Simulation summary

Crystal, Symmetry, System, Theory, Result, measured
CZTS, I4̄, P = 16 GPa, GGA-PBEsol, mean atomic volume 16.9 A^3/atom, "Cu2ZnSnS4 (I-4) at ambient pressure: volume 20.02 Å³/atom (293 K, diffraction)"
Sc₂NaAsO₆, R3, -, GGA-PBEsol, G_H 65.73 GPa; Young's modulus (Voigt–Reuss–Hill average) 168.7 GPa; stiffness matrix element C11 246.8 GPa; stiffness matrix element C12 115.4 GPa; stiffness matrix element C13 67.20 GPa, -